Ba2HfSe4 [I4/mmm, #139] was studied in revM11, where its theoretical minimum direct energy gap equals 5.883 eV. Sr3Sc2O5Te [P4/mmm, #123] was studied in DFT (PBEsol), where its theoretical minimum direct energy gap equals 2.417 eV. Within HSE06+D3(BJ), CoAsO4 [C2/m, #12] (under 4 GPa pressure) is found to have a theoretical minimum direct energy gap of 4.627 eV. cadmium metastannate (CdSnO3) [Cmcm, #63] (in the SrSnO3 lattice) was studied in DFT (PBEsol) (remark: doubtful: the gap is so narrow that the bands may be crossed or inverted), where its theoretical minimum direct energy gap equals 0.275 eV. In the lab, unstrained CdSnO3 (Pnma) shows a band gap of 3.0 eV (powder). lead monotelluride (PbTe) [P63/mmc, #194] was studied in HSE06 hybrid DFT, where its theoretical minimum direct energy gap equals 1.544 eV. As measured, PbTe (rocksalt, Fm-3m) has a smallest direct gap of 0.32 eV (300 K). scandium orthoniobate (ScNbO4) [C2/m, #12] was studied in HSE06 hybrid DFT, where its theoretical minimum direct energy gap equals 5.314 eV. As measured, ScNbO4 (monoclinic wolframite-type, P2/c) has a band gap of 4.8 eV (powder, UV-vis diffuse reflectance). Within HSE06 hybrid DFT, Ba3Lu4O9 [R3, #146] (uniaxial strain ∥ [1-100]: -0.75%) is found to have a theoretical minimum direct energy gap of 5.016 eV. Measurements on unstrained Ba3Lu4O9 (R3) find a band gap of 5.64 eV (powder, diffuse reflectance). Within DD-PBE0+SOC, SrBiSe3 [C2/m, #12] is found to have a theoretical minimum direct energy gap of 1.156 eV. HgGaBr4 [P-1, #2] was studied in evGW0@PBEsol, where its theoretical minimum direct energy gap equals 4.526 eV. Within DFT-LDA, InAlO3 [R3m] (-1.2% biaxial strain in the (11-20) plane) is found to have a theoretical minimum direct energy gap of 2.502 eV. Within DFT (PBEsol), BaCaCdSb2 [Cmc21, #36] is found to have a theoretical minimum direct energy gap of 0.490 eV. Within rMS-RPBEl, Ga2BP3 [Imm2, #44] is found to have a theoretical minimum direct energy gap of 1.473 eV. InGaN2 [P-4m2] (at 20 GPa) was studied in GLLB-SC, where its theoretical minimum direct energy gap equals 1.567 eV. In the lab, In0.5Ga0.5N (alloy, wurtzite, P63mc) shows a band gap of 1.75 eV (film, 295 K, optical absorption). Within DFT-LDA, thortveitite-type Sc2Ge2O7 [C2/m] (+1.5% biaxial strain in the (100) plane, other dimensions held) is found to have a theoretical minimum direct energy gap of 4.245 eV. Within MS1, Pb3SSe2 [C2/m, #12] is found to have a theoretical minimum direct energy gap of 0.573 eV. Ra2MgF6 [I4/mmm, #139] was studied in HSE06 hybrid DFT, where its theoretical minimum direct energy gap equals 8.542 eV.